First-principles data

| crystal | space group | case | theory | remark | result | experiment |
|---|---|---|---|---|---|---|
| LuTaO4 | I41/a | - | DFT (PBEsol) | - | lowest optical phonon at the zone centre (negative if imaginary) 75.28 cm⁻¹; mean electronic relative permittivity 4.797; long-wavelength refractive index (mean over directions) 2.190; birefringence (extraordinary less ordinary index) -0.059 | LuTaO4 (M'-type fergusonite, P2/a, P2/c): electronic permittivity = 4.18 (ceramic, 300 K, infrared reflectivity fit) |
| Ba2SrH3O3Br3 | R3 | [11-20] axis strained uniaxially by +2% | optB88-vdW | - | calculated smallest direct gap 4.048 eV | - |
| CdZn2Te3 | Cc | (001) biaxial strain, ε = -0.75% | HSE06 hybrid DFT | - | calculated smallest direct gap 1.978 eV | - |
| RhNbO4 | I41md | - | HSE06 hybrid DFT | - | calculated band gap 2.5 eV | - |
| Hf4GaAlN2 | P-6m2 | at the lattice parameters of Ti4GaAlN2 | HSE06 hybrid DFT | - | density of states within about 0.2 eV of the Fermi level 0.261 states/eV per atom | - |
| AuSnBi | F-43m | - | r2SCAN meta-GGA | - | volume 27 Å³/atom | - |
| YRhH6 | R-3m | on the lattice of LaRhH6 | PBEsol+DMFT | - | largest lasting moment of a d shell in the paramagnet 0.011 μB; largest instantaneous moment of a d shell 1.116 μB | - |
| Hf2TaIrO8 | Cmm2 | - | HSEsol | - | calculated smallest direct gap 2.392 eV | - |
| HfMoS3Te | P3m1 | - | r2SCAN+rVV10 | - | volume 22 Å³/atom | - |
| BiSb3O8 | C2 | - | r2SCAN+D3(BJ)-ATM | doubtful | hole mass (harmonic mean over directions) 3.474 m_e | - |
| Hf3TaC2N2 | P4/mmm | at the lattice parameters of Hf3ZrC2N2 | r2SCAN meta-GGA | - | density of states within about 0.2 eV of the Fermi level 0.289 states/eV per atom | - |
| Hf2TaSe3Te3 | P3m1 | -4.5% biaxial strain in the (0001) plane, other dimensions held | optB88-vdW | doubtful | density of states within about 0.2 eV of the Fermi level 0.450 states/eV per atom | - |